Task: estimate the WC result for Na2CaSiSe4 in I-42m.
Answer: mean electron mass 0.22 m_e

Task: estimate the rVV10 result for C4H4N8 in P21/c (under 1.5 GPa).
Answer: mean electron mass 1.50 m_e

Task: estimate the r2SCAN meta-GGA result for Cd2PtO4 in Cmmm.
Answer: mean electron mass 0.29 m_e

Task: estimate the r2SCAN+rVV10+SOC result for SnPbCd2Br4I4 in P-1 (+2.25% biaxial strain in the (100) plane).
Answer: mean electron mass 0.63 m_e

Experimentally, unstrained ZnTe (F-43m) has an electron mass of 0.13 m_e.
Q: What does HISS give for zinc telluride (ZnTe) (+3.6% [110]/[001] shear strain)?
A: The mean electron mass is 0.13 m_e.

Q: What does HSE06+D3 give for C8H10N2O6 in P1 (under 3 GPa) (remark: doubtful)?
A: The mean electron mass is 3.50 m_e.

Task: estimate the GGA-PBEsol result for PbNiC2O6 in R-3m (remark: doubtful).
Answer: mean electron mass 1.67 m_e

Experiment gives unstrained WO3 (P21/c) an electron mass of 0.9 m_e (298 K, approximate value).
Q: What does r2SCAN meta-GGA give for WO3 in P4/nmm (+6.75% shear strain between [100] and [001]) (remark: doubtful)?
A: The mean electron mass is 0.27 m_e.

Task: estimate the r2SCAN+rVV10 result for C4MnNS5 in C2/c (at 4 GPa).
Answer: mean electron mass 1.29 m_e

Q: What does GGA-PBEsol give for wurtzite magnesium telluride (+3.6% [1-100]/[11-20] shear strain)?
A: The mean electron mass is 0.17 m_e.

Q: What does r2SCAN meta-GGA give for AuAlSnSe4 in I-4?
A: The mean electron mass is 0.17 m_e.

Q: What does HSE06+D3 give for C2H3AuClN in P21/m (under 0.5 GPa)?
A: The mean electron mass is 1.05 m_e.

Task: estimate the HSE06 hybrid DFT result for NiPtO4 in P-3m1 (uniaxial [0001] strain of -2%).
Answer: mean electron mass 1.10 m_e

Q: What does r2SCAN meta-GGA give for SrZrTeO6 in P312 (under 9 GPa)?
A: The mean electron mass is 0.57 m_e.

Task: estimate the GGA-PBEsol result for TlNiAlF6 in P312.
Answer: mean electron mass 4.86 m_e

Q: What does GGA-PBEsol give for Ti3SnO8 in P2 (+0.75% uniaxial strain along [100])?
A: The mean electron mass is 1.52 m_e.